PBEsol predicts that LiCo2Ge (space group Fm-3m) (compare: mixture) has a volume V from the PBE functional revised for solids (PBEsol) of 10.54 Å³/atom and a formation energy calculated with the PBEsol functional of -0.250 eV atom⁻¹. As measured, it has a volume of 11.41 Å³/atom (diffraction).

r2SCAN+rVV10 predicts that Be2La (space group #191) has a total magnetic moment per atom of 0.44 μB/atom.

r2SCAN+D4 gives I2O5 (space group Cmc21) a formation energy per atom of -0.20 eV atom⁻¹. As measured, I2O5 (P21/c) has a formation enthalpy of -158.1 kJ/mol (298 K).

r2SCAN+rVV10 with independent particles and r2SCAN+rVV10's gap, where absorption reaches 1 per μm gives KCu2TaS4 (space group P2) (gap: own, wavelength: 589, thickness: 500) (remark: by direct transitions alone, 0.24 eV above the indirect gap) an absorption onset (α = 1 μm⁻¹) of 2.50 eV.

PET-OMAD, quasi-harmonic to first order (on a structure that the potential relaxed and DFT didn't) gives SnNb2B (space group #194) an average linear thermal expansion coefficient at 300 K (machine-learning potential) of 7.0 ppm/°C, a linear thermal expansivity α averaged over 300–1000 K with a machine-learned force field of 7.7 ppm/°C, a Grüneisen γ (300 K, ML potential) of 1.39, a lattice thermal expansion coefficient (1/a)(da/dT) at 300 K with an ML potential of 7.3 ppm/°C, a coefficient of thermal expansion in the b direction at 300 K calculated with a machine learning interatomic potential of 7.3 ppm/°C and a linear thermal expansion coefficient αc at 300 K calculated with a machine learning interatomic potential of 6.4 ppm/°C.

r2SCAN+rVV10 gives CdK4As2 (space group #166) an average volume per atom of 37.6 Å³/atom. Experiment gives it a volume of 38.42 Å³/atom (diffraction).

HSE06 predicts that metaboric acid (space group #19) has a calculated minimum direct band gap of 9.12 eV.

rev-vdW-DF2 gives MoBr2F (space group C2/m) a formation energy per atom of -1.15 eV atom⁻¹.

r²SCAN predicts that NiAs-type magnesium telluride (spin polarization neglected) has a formation energy per atom of -1.00 eV atom⁻¹. Experiment gives MgTe (wurtzite, P63mc) a formation enthalpy of -209.2 kJ/mol (298 K).

optB86b-vdW predicts that WZnO2Cl4 (space group #119) has a total magnetic moment per atom of 0.00 μB/atom.

r2SCAN+rVV10 predicts that MgKBr3 (space group #63) has a calculated energy band gap of 4.41 eV.

r2SCAN+rVV10 predicts that CuLiS (space group #63) (remark: without LO-TO splitting) has a highest optical phonon frequency at Γ of 398 1/cm.

HSE06, intrinsic part, bands filled at 300 K gives HgCsSb (space group #194) a spin Hall conductivity (HSE06) of 232 ħ/e S/cm and a collinear spin Hall conductivity from HSE06 with spins parallel to the spin current of 322 ħ/e S/cm.

r2SCAN+rVV10 predicts that MgKI3 (space group #176) has a formation energy per atom of -1.37 eV atom⁻¹.

PBE predicts that ZrNaS2 (space group #194) has a maximum local moment m_max of 0.32 μ_B, a magnetic polarization J of 0.10 T, an abs(P(EF)) of 44 % and an energy of the lowest non-ferromagnetic order relative to the ferromagnetic state of 3 meV per magnetic atom.

HSE06 predicts that Sc7CoCl12 (space group #148) has a calculated minimum direct band gap of 0.59 eV.

r²SCAN predicts that CaNCl (space group C2/m) has an average volume per atom of 20.4 Å³/atom.

r²SCAN predicts that terbium monoantimonide (space group #225) has a density ρ of 7.77 g/cc, an energy relative to competing phases of -303 meV atom⁻¹ and a total density of states (TDOS) at EF of 0.11 per eV per atom.

r2SCAN+U predicts that KNaNiF6 (space group F-43m) has an average volume per atom of 13.2 Å³/atom.

r2SCAN+rVV10 gives perovskite barium zirconium trisulfide (space group #62) a largest Brillouin scattering figure of merit n⁷p²/ρv of 837.2 10⁻⁹ m² s/kg, a dn_avg/dP of 10.20 10⁻³ per GPa, a largest stress-optical coefficient of 13.7 per TPa and a maximum M2 (longitudinal acoustic mode) of 10.68 10⁻¹⁵ s³/kg.

PBE predicts that Pt2Th (space group #191) has an average volume per atom of 22.1 Å³/atom.

the Bethe-Salpeter equation (on r2SCAN's bands) gives TaCuO2F2 (space group #63) a lowest singlet exciton binding energy from the Bethe–Salpeter equation of 0.514 eV, an E(first bright exciton) − E(S1) of 0.000 meV, a total oscillator strength of the first bright excitonic transition of 0.92 per nm³, a polarization-maximized oscillator strength of the lowest bright excitonic transition of 2.8 per nm³ and an exciton singlet–triplet splitting of 30.8 meV.

r²SCAN gives CdBrCl (space group #62) a formation energy per atom of -1.20 eV atom⁻¹.

r2SCAN+D4 gives SbSeCl (space group C2/m) a calculated energy band gap of 1.03 eV.